Computed values

TaNbCN (No. 156), S-for-N substitution (S_{N}), 1-in-9 replacement / PBE / density of states within about 0.4 eV of the Fermi energy 0.464 states/eV per atom
WHfO₄(010) surface (No. 47), 10.3 Å slab / optB86b-vdW / work function Φ 5.69 eV
FePtGa2 (P4/mmm), (110) surface, 6.3 Å film / LDA (remark: doubtful: it includes the strain energy of another functional's geometry) / surface energy per unit area 1.61 J/m²
SnGeSSe3 (Cm), sheet, 1 layer / HSE06@PBE / calculated band gap Eg 0.89 eV
Ru₃Ga(0001) surface (No. 194), 8.7 Å slab / BLYP (remark: doubtful: it includes the strain energy of another functional's geometry) / surface energy per unit area 1.04 J/m²
Mo₂CoS₄(100) surface (No. 12), 16.9 Å slab / PBE / density of states within about 0.2 eV of the Fermi energy 0.605 states/eV per atom
willemite-II Si₃N₄, neutral Si vacancy (V_{Si}), 28-atom supercell / PBE / total magnetization of the cell 4 μ_B / highest spin magnetic moment among all atomic sites 0.578 μ_B
YAlN2 (R-3m), (11-20) surface, 8.0 Å film / PBEsol / surface energy per unit area 2.17 J/m²
NiAs-type NiBi (P63/mmc) / PBE+rVV10L / density of states within about 0.2 eV of the Fermi energy 0.658 states/eV per atom / mean carrier speed at the Fermi energy 5.895 10⁵ m/s
AuCuCd₂Pb₂(110) surface (No. 22), 9.5 Å slab / PBE / work function Φ 3.91 eV
Mn2NiO3 (P-3m1) / PBE / magnetic moment 1.58 Bohr magnetons per atom
Mg₂SnSiN₄(100) surface (No. 82), 9.5 Å slab / LDA (remark: doubtful: it includes the strain energy of another functional's geometry) / surface energy per unit area 3.14 J/m²
w-BN (No. 186), neutral N vacancy (V_{N}), supercell size: 48 atoms, chemical potential limit: N-rich / SevenNet-l3i5 (machine-learned potential) / formation energy 5.89 eV
L12 LaSn3 (Pm-3m) / PBE / E_form -0.58 eV/atom [measured: formation enthalpy -243 kJ/mol, or -0.629 eV per atom (give or take 0.021, by direct calorimetry)]
K₂PdBr₄ (No. 123) / rSCAN (remark: doubtful) / mh* (harmonic average over directions) 3.307 m₀
InGaSc2O6 (Cm) / MACE-MPA-0+D3(BJ) (machine-learned potential) / E_form -2.78 eV/atom